According to PET-MAD-S 1.6 (machine-learned potential), PbSnTe2 [P4/mmm] (+0.75% uniaxial strain along [100]) (remark: without LO-TO splitting) has a highest phonon wavenumber at q = 0 (without LO–TO splitting) of 68 1/cm. Experimentally, unstrained Pb0.5Sn0.5Te (alloy, cubic rocksalt, Fm-3m) has a highest zone-centre phonon of 29.04 cm⁻¹ (5 K, inelastic neutron scattering).
At the GFN1-xTB (tight binding) level, B6As5N [P31m] (remark: without LO-TO splitting) shows a highest phonon wavenumber at q = 0 (without LO–TO splitting) of 796 1/cm.
According to PET-MAD-S 1.6 (machine-learned potential), PbMg2S2Se [P3m1, no. 156] (remark: without LO-TO splitting) has a highest phonon wavenumber at q = 0 (without LO–TO splitting) of 352 1/cm.
According to PBE+D3(BJ), Hf3S4Se2 [P3m1, no. 156] (remark: without LO-TO splitting) has a highest phonon wavenumber at q = 0 (without LO–TO splitting) of 324 1/cm.
According to PBEsol, RuIr [P4/mmm, no. 123] (+2.25% biaxial strain in the (001) plane, other dimensions held) (remark: without LO-TO splitting) has a highest phonon wavenumber at q = 0 (without LO–TO splitting) of 152 1/cm.
According to PET-OMat-S (machine-learned potential), CdZn3SO3 [Pm] (+1.5% biaxial strain in the (001) plane, other dimensions held) (remark: without LO-TO splitting) has a highest phonon wavenumber at q = 0 (without LO–TO splitting) of 491 1/cm.
According to MACE-MPA-0 (machine-learned potential), RuCoInAl [P4mm, no. 99] (remark: without LO-TO splitting) has a highest phonon wavenumber at q = 0 (without LO–TO splitting) of 254 1/cm.
According to PBE+D3(BJ), HfSSe [C2/m, no. 12] (+1.2% shear strain between [010] and [100]) (remark: without LO-TO splitting) has a highest phonon wavenumber at q = 0 (without LO–TO splitting) of 309 1/cm.
According to PBEsol, alpha-cristobalite-like CO2 (-1.2% biaxial strain in the (001) plane) (remark: without LO-TO splitting) has a highest phonon wavenumber at q = 0 (without LO–TO splitting) of 1246 1/cm. Measurements on CO2 (alpha-CO2 (cubic), Pa-3) find a highest zone-centre phonon of 2344 cm⁻¹ (film, 65 K, infrared transmission spectroscopy).
According to vdW-DF-cx, ordered Mg0.5Hg0.5S [R3m, no. 160] (+1.5% biaxial strain in the (0001) plane) (remark: without LO-TO splitting) has a highest phonon wavenumber at q = 0 (without LO–TO splitting) of 331 1/cm.
According to PBE, rhombohedral Bi [R-3m, no. 166] (at 4.5 GPa) (remark: without LO-TO splitting) has a highest phonon wavenumber at q = 0 (without LO–TO splitting) of 97 1/cm. In experiments on Bi (rhombohedral, R-3m) at ambient pressure, the highest zone-centre phonon is 90 cm⁻¹ (single crystal, 300 K, Raman scattering).
According to PBE, ZrSiS [P4/nmm, no. 129] (+2.4% biaxial strain in the (001) plane) (remark: without LO-TO splitting) has a highest phonon wavenumber at q = 0 (without LO–TO splitting) of 335 1/cm. Experiment gives unstrained ZrSiS (tetragonal PbFCl-type, P4/nmm) a highest zone-centre phonon of 347 cm⁻¹ (single crystal, 300 K, Raman spectroscopy).
According to PET-OMat-S (machine-learned potential), MgMn6Ga3As3 [P-6m2, no. 187] (remark: without LO-TO splitting) has a highest phonon wavenumber at q = 0 (without LO–TO splitting) of 323 1/cm.
According to PET-OMAD-S (machine-learned potential), In5AlSb4As2 [Cm] (remark: without LO-TO splitting) has a highest phonon wavenumber at q = 0 (without LO–TO splitting) of 298 1/cm.
At the PBEsol level, TaC [P-6m2, no. 187] (on the lattice of WC) (remark: without LO-TO splitting) shows a highest phonon wavenumber at q = 0 (without LO–TO splitting) of 639 1/cm.
According to MACE-MPA-0 (machine-learned potential), TaFeSb [F-43m, no. 216] (on the lattice of VFeSb) (remark: without LO-TO splitting) has a highest phonon wavenumber at q = 0 (without LO–TO splitting) of 238 1/cm.
At the PBE level, CdHgSeTe [P3m1, no. 156] (remark: without LO-TO splitting) shows a highest phonon wavenumber at q = 0 (without LO–TO splitting) of 150 1/cm.
According to PBEsol, cubic Cs3AlF6 [Fm-3m] (+2% uniaxial strain along [111]) (remark: without LO-TO splitting) has a highest phonon wavenumber at q = 0 (without LO–TO splitting) of 547 1/cm.
According to r2SCAN+rVV10, 2H-MoTe2 [P6_3/mmc, no. 194] (at 1 GPa) (remark: without LO-TO splitting) has a highest phonon wavenumber at q = 0 (without LO–TO splitting) of 295 1/cm. In experiments on MoTe2 (P63/mmc) at ambient pressure, the highest zone-centre phonon is 290 cm⁻¹ (micro-Raman).
At the LDA level, Sc3BSn [Pm-3m, no. 221] (-1% uniaxial strain along [111]) (remark: without LO-TO splitting) shows a highest phonon wavenumber at q = 0 (without LO–TO splitting) of 487 1/cm.
According to PBEsol, LiCaHfNbO6 [F-43m, no. 216] (remark: without LO-TO splitting) has a highest phonon wavenumber at q = 0 (without LO–TO splitting) of 933 1/cm.
At the CHGNet 0.3.0 (machine-learned potential) level, Ca2GaVO6 [P2_1/c, no. 14] (remark: without LO-TO splitting) shows a highest phonon wavenumber at q = 0 (without LO–TO splitting) of 796 1/cm.
At the PET-OMAD-S (machine-learned potential) level, hexagonal-diamond Ge [P6_3/mmc, no. 194] (+2% uniaxial strain along [11-20]) (remark: without LO-TO splitting) shows a highest phonon wavenumber at q = 0 (without LO–TO splitting) of 280 1/cm. Measurements on unstrained Ge (4-layer polytype, P63/mmc) find a highest zone-centre phonon of 299 cm⁻¹ (powder, Raman).
According to LDA, Ga3PAsBi [Imm2] (remark: without LO-TO splitting) has a highest phonon wavenumber at q = 0 (without LO–TO splitting) of 332 1/cm.